compound  space group  case  method  volume [Å³ per atom]  experiment
AlN  F-43m, no. 216  uniaxial strain ε = -1% along [110]  DFT-r2SCAN  10  unstrained AlN (P63mc): volume = 10.43 Å³/atom (diffraction)
B3AlN2As2  Cm, no. 8  -  MS-PBEl  11  -
Al3NP2  P3m1, no. 156  10 GPa  DFT-r2SCAN  16  -
ordered ScSe0.5S0.5  R-3m, no. 166  -  SCAN  19  -
AlSc2N3  Immm, no. 71  -  PET-OMAD-S (machine-learned potential)  10  -
Sn2Pb3MgS6  P3m1, no. 156  -  DFT-HSE06  24  -
ZnTe  F-43m, no. 216  6 GPa  PET-OMat-S (machine-learned potential)  26  ZnTe (F-43m) at ambient pressure: volume = 28.08 Å³/atom (diffraction)
ordered In0.25Al0.75Sb  Pmm2, no. 25  uniaxial strain ε = -1.6% along [100]  PET-MAD-S 1.6 (machine-learned potential)  31  -
ScYSe2  R3m, no. 160  -  DFT-HSE06  22  -
TaWNiCu  Pmmm  -  DFT-r2SCAN  14  -
AlYPAs  Cc, no. 9  -  DFT-r2SCAN  22  -
Cu2GeS3  Cmc21  -  DFT-r2SCAN  18  -
CdHgSeTe  Pm  +0.8% uniaxial strain along [001]  DFT-PBEsol  31  -
Na2KAs  Fm-3m, no. 225  -  PET-OMat-S (machine-learned potential)  26  -
CdCN2  R-3m, no. 166  uniaxial strain ε = +1.5% along [1-100]  DFT-r2SCAN  13  unstrained CdCN2 (R-3m): volume = 13.10 Å³/atom (diffraction)
In2PbBr6  R3  -  vdW-DF2  39  -
PdPtSi  F-43m, no. 216  -  DFT (LDA)  15  -
Mn2AlGe  I4mm  -1% uniaxial strain along [110]  optPBE-vdW  14  -
In2B2AsP3  P3m1  -  rev-vdW-DF2  18  -
AlHfC2  P4/mmm, no. 123  uniaxial strain ε = +2.4% along [001]  vdW-DF-cx  12  -
MgZn2O3  I4/mmm  +2.25% biaxial strain in the (001) plane  DFT-PBEsol  10  -
Mg7Sb  P-6m2, no. 187  -  DFT-PBEsol  22  -
In5P4Sb  Imm2  -2.4% biaxial strain in the (100) plane  OFR2  26  -
D1a Cu4Ti  -  -  DFT-PBEsol  12  -